Computed values

formula & symmetry & case & method & remark & result & measured \\
\hline
tetragonal B$_{7}$N$_{5}$P$_{2}$ & I$\bar{4}$m2 & - & DFT (PBEsol) & doubtful & hole eff. mass (directional harmonic avg.) 0.422 m₀ & - \\
monoclinic zinc tungstate (ZnWO$_{4}$) & P2/c & [010] axis strained uniaxially by -1% & AM05 & - & cell volume per atom 11.0 Å³ per atom & unstrained ZnWO4 (P2/c): volume 11.07 Å³/atom (293 K, diffraction) \\
orthorhombic V$_{6}$Mo$_{3}$MnCr$_{2}$ & Cmmm & [010] axis strained uniaxially by +2.4% & r2SCAN meta-GGA & - & a-axis length 4.135 Å; cell parameter along the b axis 12.91 Å; unit-cell parameter c 5.950 Å; mass density 7.865 g/cm³; nearest-neighbor distance averaged over all atoms 2.527 Å; minimum distance from Mn to its nearest neighbors 2.506 Å & - \\
orthorhombic ordered Cd$_{0.75}$Zn$_{0.25}$Se & Amm2 & - & r2SCANh & - & cell volume per atom 27.1 Å³ per atom & - \\
Pd4Zn2InSn & P4/mmm & - & HSE06 hybrid DFT & - & E$_{f}$ -0.69 eV atom⁻¹ & - \\
monoclinic Na$_{2}$LaBiTeS$_{3}$ & Pm & [001] axis strained uniaxially by +0.5% & HSE06 hybrid DFT & - & calculated direct band gap 2.676 eV & - \\
triclinic CsKSb$_{2}$SSe$_{3}$ & P1 & biaxial ε$_{∥}$ = -2.25%, (001) plane & DFT (PBEsol) & - & frequency of the lowest Γ-point optical mode (negative values denote imaginary frequencies) 26.26 cm-1; orientationally averaged electronic relative permittivity ε$_{r}$,∞ 6.144; static refractive index n(0) averaged over directions 2.479 & - \\
Zn2SeS & P-4m2 & 3 + 3 superlattice & vdW-DF-C09 & - & cell volume per atom 21.5 Å³ per atom & - \\
cubic ordered Al$_{0.25}$In$_{0.75}$Te & Pm$\bar{3}$m & - & DFT-LDA & - & cell volume per atom 27.4 Å³ per atom & - \\
Ta2Co & I4/mcm & -1% biaxial strain in the (110) plane & EAM (force field) & without LO-TO splitting & ω$_{max}$(Γ) 315 cm-1 & - \\
rhombohedral BiInSe$_{3}$ & R3m & - & r2SCAN+D3(BJ) & - & a-axis length 4.046 Å; unit-cell parameter c 28.75 Å; mass density 6.853 g/cm³; nearest-neighbor distance averaged over all atoms 2.784 Å & - \\
rhombohedral Lu$_{2}$PbI$_{2}$ & R$\bar{3}$m & biaxial ε$_{∥}$ = -2.25%, (0001) plane & r2SCAN+D3(BJ) & - & cell volume per atom 32.8 Å³ per atom & - \\